Computed values

Compound  Symmetry  System  measured  Functional  Remark  Result
GeSiO4  F-43m  -  -  PBE  doubtful  harmonic mean of the directional hole effective masses 1.607 m₀
Ga  Cmce  -2.4% biaxial strain in the (001) plane  -  RPBE  -  density of states within about 0.2 eV of the Fermi energy 0.228 states/eV per atom; ΔE vs. the undeformed cell 6.135 meV/atom; average of the two in-plane principal stresses (tension taken as positive) -2.108 GPa
rock salt LiCl  Fm-3m  +1.6% biaxial strain in the (110) plane  -  PBE  doubtful  harmonic mean of the directional hole effective masses 1.184 m₀
Pb2HfTiO6  Fm-3m  -  -  SevenNet-l3i5 (machine-learned potential)  -  minimum optical phonon frequency ω_min at the Γ point (imaginary modes negative) -118.8 cm⁻¹
Rb4SnO4  P-1  +2% uniaxial strain along [100]  -  WC  -  computed minimum direct band gap 2.331 eV
MoTe2  -  free-standing 2D crystal, +2% biaxial strain in its plane  -  LAK  -  EA 4.06 eV
TaNb2C3  Cm  -  -  PBE  -  density of states within about 0.4 eV of the Fermi energy 0.437 states/eV per atom
SrVS3  P63/mmc  -  -  LDA  -  net spin moment 0.14 μB per atom
Fe2Mn  I4/mmm  -  -  MACE-MPA-0 (machine-learned potential)  without LO-TO splitting  highest-frequency Γ mode without LO–TO splitting 180 cm⁻¹
W6NiZn  Pm-3  -  -  LAK  -  density of states within about 0.2 eV of the Fermi energy 0.699 states/eV per atom
PbLa2TiO6  R-3  -  -  r²SCAN0  -  computed minimum direct band gap 4.293 eV
Fe2RhPd3Ni2  Pmmm  -  -  MACE-MPA-0 (machine-learned potential)  without LO-TO splitting  highest-frequency Γ mode without LO–TO splitting 218 cm⁻¹
Janus SnSSe  P3m1  -  -  SevenNet-l3i5+D3(BJ) (machine-learned potential)  -  elastic stiffness constant C44 9.02 GPa
KF  Fm-3m  -  volume = 19.11 Å³/atom (diffraction)  PBE+D3(BJ)  -  volume per atom 19.3 Å³/atom
CoPt2NiSi4  Pm  +0.5% biaxial strain in the (001) plane  -  PBE  -  volume per atom 13.7 Å³/atom
smithsonite (ZnCO3)  -  -  volume = 9.39 Å³/atom (diffraction)  r2SCAN  -  volume per atom 9.3 Å³/atom
MgY4ScOs2  R-3m  at 1.5 GPa  -  PBE  -  density of states within about 0.2 eV of the Fermi energy 0.823 states/eV per atom
YSb  Fm-3m  on the lattice of ScSb  -  PBE  -  density of states within about 0.2 eV of the Fermi energy 0.149 states/eV per atom
InGa3P3As  Cm  -3% biaxial strain in the (001) plane  -  PBEsol  -  harmonic mean of the directional hole effective masses 0.163 m₀; ΔE vs. the undeformed cell 18.26 meV/atom; average of the two in-plane principal stresses (tension taken as positive) -4.473 GPa
Co2Cu  P-3m1  -  -  PBEsol  -  unit-cell edge length a 2.465 angstrom; c-axis length 6.101 angstrom; density 9.380 g/cc; average nearest-neighbor distance 2.411 angstrom; shortest Cu–neighbor distance in the first coordination shell 2.465 angstrom; maximum first-shell bond length around copper 2.532 angstrom
SnSi2O6  C2  -1.6% biaxial strain in the (001) plane  -  revTPSS  -  volume per atom 14.0 Å³/atom
PdFe3  Cmmm  -  -  MACE-MPA-0 (machine-learned potential)  -  E_form 0.08 eV atom⁻¹
CdSnSSe  P4/mmm  on the lattice of PbSnSSe  -  LDA  -  density of states within about 0.2 eV of the Fermi energy 0.197 states/eV per atom; average electron speed at the Fermi level 6.994 10⁵ m/s
Sc2InN3  Immm  at 4 GPa  -  PBE  -  volume per atom 11.8 Å³/atom